Computed values

We ran GGA-PBE on rock-salt PbSe and found that its bulk modulus K is 47 GPa. When it is measured, the bulk modulus is 54 GPa (clausthalite).

When pyrite-type NiS2 (Pa-3) is calculated with HSE06+D3 (remark: D3 may have made this false), the calculated direct gap E_g^dir is 2.45 eV.

We ran r²SCAN0 on CeRu4P12 (Im-3) (on the r2SCAN structure) and found that its calculated band-gap energy is 0.76 eV. As measured, it has an optical gap of 0.2 eV (filled skutterudite, optical).

We ran OFR2 on NaCl-type ThS and found that its a-axis length is 5.676 Å. Experiment gives it a = 5.68 Å (rock-salt).

We ran PET-OMat (a learned potential that was trained on PBE), at its own relaxed structure and not DFT's on Heusler Co₂VGa and found that its ΔE_f is -0.31 eV atom⁻¹. When Co2VGa (Fm-3m) is measured, the formation enthalpy is -113 kJ/mol (at 298 K, by direct synthesis calorimetry).

We ran HSE06+D3 on rock-salt BaO and found that its TO phonon wavenumber at the Brillouin zone centre is 119 cm⁻¹. In experiments on it, the zone-centre TO phonon is 132 cm⁻¹ (cubic).

We ran an optimally tuned hybrid with spin-orbit coupling on chalcopyrite LiGaTe₂ (I-42d) (r2SCAN+rVV10 optimized structure) and found that its calculated band-gap energy is 2.71 eV. Experiment gives it a band gap of 2.31 eV (chalcopyrite).

We ran HSE on Na₂MnGe₂Se₆ (I4/mcm) and found that its Mn spin magnetic moment m_s is 4.43 μ_B.